| formula | symmetry | case | functional | remark | result | observed |
|---|---|---|---|---|---|---|
| ScAuAl | P-62c | neutral Al vacancy, 36-atom cell | HSE | - | DOS within ~0.4 eV of E_F 0.335 states/eV per atom | - |
| Pt5In | - | (010) film, about 12 Å thick | HSE | - | DOS within ~0.2 eV of E_F 0.627 states/eV per atom | - |
| HfZr4Se7Te3 | P3m1 | neutral hafnium-on-zirconium antisite defect (site 2 of 4), vs. pure elements, 45 atoms/cell | HSE06+D3(BJ) | doubtful: it includes the strain energy of another functional's geometry | E_form 0.11 eV | - |
| CoNi2Cu5 | R3m | - | EAM (force field) | - | elastic tensor component C44 52.19 GPa; isotropic Poisson ratio (VRH) 0.305; isotropic aggregate V_P 4.987 km s⁻¹; aggregate shear-wave velocity V_S 2.642 km s⁻¹; θ_D^el 389.5 K | - |
| TiTa3Co7Cu | P3m1 | iridium on the cobalt site (next to 6 Co), 1/21 substitution | r²SCAN | doubtful | lattice constant a 4.735 Å; c-axis length 8.019 Å; avg. dopant–NN distance (6 neighbors) 2.515 Å; volume change per atom 1.154 % | - |
| Al3Ga5N4P4 | P1 | - | GGA-PBEsol | doubtful: it relaxed to a cell whose proportions differ from the given one's by over 8% | ΔE_f -0.51 eV/atom | - |
| Mg6PtAg2(10-10) surface | P-3m1 | slab thickness = 16.2 Å | GGA-PBEsol | doubtful: the cells may differ in a second way, such as a distortion that only some of them made, so their differences needn't come from the stated change | electron work function 3.69 eV | - |
| Tl2MnSnBr6 | R-3 | - | GGA-PBEsol | - | ΔE_f -0.87 eV/atom | - |
| W3MoSi8 | P4/mmm | neutral vacancy on the silicon sublattice (site 3 of 4), vs. pure elements, 48 atoms/cell | MACE-MPA-0 (machine-learned potential) | - | E_form 2.06 eV | - |
| Sc2S3 | Fddd | gallium on the scandium site (site 2 of 2), 1/16 substitution | HSE | - | lattice constant a 7.386 Å; b-axis length 10.40 Å; c-axis length 22.07 Å; avg. dopant–NN distance (6 neighbors) 2.515 Å; volume change per atom -0.595 % | - |
| Ag2CuSnS4 | I-4 | - | PET-OMat-S (machine-learned potential) | - | modulus of rigidity (Hill average) 15.09 GPa; Young's modulus (Voigt–Reuss–Hill average) 41.72 GPa; elastic tensor component C11 71.79 GPa; elastic tensor component C12 57.03 GPa; elastic tensor component C13 52.03 GPa; elastic tensor component C33 67.54 GPa | - |
| Li8Be4SnGe3 | P-43m | - | HSEsol | - | electron band mass 0.30 m_0 | - |
| Cu2SnS3(010) surface | Fdd2 | slab thickness = 11.4 Å | GGA-PBEsol | - | VBM depth below vacuum 4.92 eV | Cu2SnS3 (Cc): ionisation energy 5.18 eV (powder, photoemission yield spectroscopy) |
| Zr3Ta2Ti3Si8 | Pm | neutral vacancy on the titanium sublattice (site 2 of 3), 32 atoms/cell | r²SCAN+SOC | - | DOS within ~0.4 eV of E_F 0.404 states/eV per atom | - |
| RhPd4Ni4 | I4/mmm | - | MACE-MPA-0 (machine-learned potential) | - | lowest optical phonon frequency at Γ (imaginary shown as negative) 96.89 cm-1 | - |
| Zr3Ni2Si4 | C2/m | - | r²SCAN | - | average volume per atom 15.3 A^3/atom | - |
| V6WGe | Pm-3 | - | GGA-PBEsol | - | DOS within ~0.4 eV of E_F 0.926 states/eV per atom | - |
| LaCrF6(001) surface | Fm-3m | slab thickness = 4.2 Å | r²SCAN | - | E_vac − E_CBM 3.70 eV | - |
| WMnFeAl | F-43m | - | r²SCAN | - | lowest optical phonon frequency at Γ (imaginary shown as negative) 192.1 cm-1 | - |
| Zr2Sn2SSe7 | P3m1 | - | PET-OMAD-S+D3(BJ) (machine-learned potential) | - | modulus of rigidity (Hill average) 26.58 GPa; Young's modulus (Voigt–Reuss–Hill average) 66.19 GPa; elastic tensor component C11 111.2 GPa; elastic tensor component C12 31.31 GPa; elastic tensor component C13 19.91 GPa; elastic tensor component C33 53.08 GPa | - |
| ZrTiO4(100) surface | P-42_1m | slab thickness = 4.7 Å | LDA+U | - | VBM depth below vacuum 7.82 eV | - |
| KPrS2 | R-3m | - | r²SCAN | doubtful: the cell isn't fully relaxed | DOS within ~0.2 eV of E_F 1.480 states/eV per atom; average band velocity magnitude at E_F 0.502 10⁵ m/s; electron spin polarization in an energy window around E_F 100 %; maximum spin magnetic moment on a single atom 1.896 Bohr magnetons | - |
| YGaN2(11-20) surface | P3m1 | slab thickness = 5.3 Å | vdW-DF | doubtful: it includes the strain energy of another functional's geometry | surface energy per unit area 1.06 J/m2 | - |
| Hf2Ta2SSe7 | P3m1 | niobium on the tantalum site (next to 3 S and 3 Se), 1/6 substitution | MS0 | doubtful: it includes the strain energy of another functional's geometry | substitution energy -0.23 eV | - |